First-principles data

Within DFT-PBEsol, the (010) surface of Y2GaAlN4 (Cm) (8.7 Å film) is found to have a VBM depth below vacuum of 3.6 eV.

The (11-20) surface of Si3CGe2 (P3m1) (7.3 Å film) was studied in AM05 (remark: doubtful: it includes the strain energy of another functional's geometry), where its specific surface energy equals 0.7 J/m2.

In experiments on Si (Fd-3m), the band gap is 1.11 eV (indirect). monoclinic Si (C2/m, No. 12) was studied in HSE06@PBE, where its calculated bandgap equals 0.8 eV.

The (010) facet of monoclinic Ga3Al2P5 (Cm, No. 8) (5.7 Å film) was studied in PBE+D4, where its electron affinity equals 5.1 eV.

The (110) surface of chalcopyrite CuAlSe2 (I-42d) (3.9 Å film) was studied in HSE03, where its electron affinity equals 3.1 eV.

In the lab, the (110) surface of GaAs (F-43m) shows an electron affinity of 4.07 eV (single crystal, (110) face, photoelectric threshold minus gap). The (110) facet of zincblende GaAs (16.3 Å film) was studied in PBE0@PBE, where its electron affinity equals 3.7 eV.

When CrTaO4 (alloy, P42/mnm) is measured, the band gap is 2.82 eV (UV-vis diffuse reflectance). Within r2SCAN+rVV10, orthorhombic CrTaO4 (Pmn21, No. 31) is found to have a calculated bandgap of 0.7 eV.

The neutral Zn vacancy (site 1 of 3) in trigonal Mg2CdZn3Se6 (P3m1, No. 156) (36-atom cell, from the pure elements) was studied in DFT-PBEsol, where its formation energy E_f equals 3.5 eV.

A two-dimensional (2D) nanosheet of triclinic AlIn3Se4 (P1, No. 1) (1 layer) was studied in DFT (LDA), where its electron affinity equals 3.9 eV.

hexagonal BiTaSe4 (P-6m2, No. 187) (under -1.5% of biaxial strain in the (0001) plane) was studied in rev-vdW-DF2, where its DOS within ~0.4 eV of EF equals 0.655 states/eV per atom.

Hg incorporated on the Al sublattice in rhombohedral AuAlTe2 (R3m, No. 160) (1 in 7) was studied in revPBE, where its DOS within ~0.4 eV of EF equals 0.183 states/eV per atom.

The (100) facet of tetragonal SrCuMnAs2 (I-4m2, No. 119) (4.0 Å film) was studied in DFT-PBEsol, where its specific surface energy equals 0.9 J/m2.